First-principles data

With revPBE, we obtain for zero-dimensional perovskite Cs4PbBr6 in R-3c (remark: without LO-TO splitting) a highest phonon wavenumber at q = 0 (without LO–TO splitting) of 109 1/cm. Measurements on Cs4PbBr6 (R-3c) find a highest zone-centre phonon of 126 cm⁻¹ (film, Raman spectroscopy).
Calculations on TbMnO3 in Pnma with RPBE (remark: without LO-TO splitting) yield a highest phonon wavenumber at q = 0 (without LO–TO splitting) of 602 1/cm. Experiment gives it a highest zone-centre phonon of 612.2 cm⁻¹ (powder, polarized micro-Raman at room temperature).
With BLYP, we obtain for Cs2SO4 in Pnma (remark: without LO-TO splitting) a highest phonon wavenumber at q = 0 (without LO–TO splitting) of 1051 1/cm.
Calculations on spinel ZnCo2O4 with RPBE (remark: without LO-TO splitting) yield a highest phonon wavenumber at q = 0 (without LO–TO splitting) of 654 1/cm. When ZnCo2O4 (spinel, Fd-3m) is measured, the highest zone-centre phonon is 686.31 cm⁻¹ (A1g, highest Raman mode, cation-disordered electrodeposited film, Raman spectroscopy).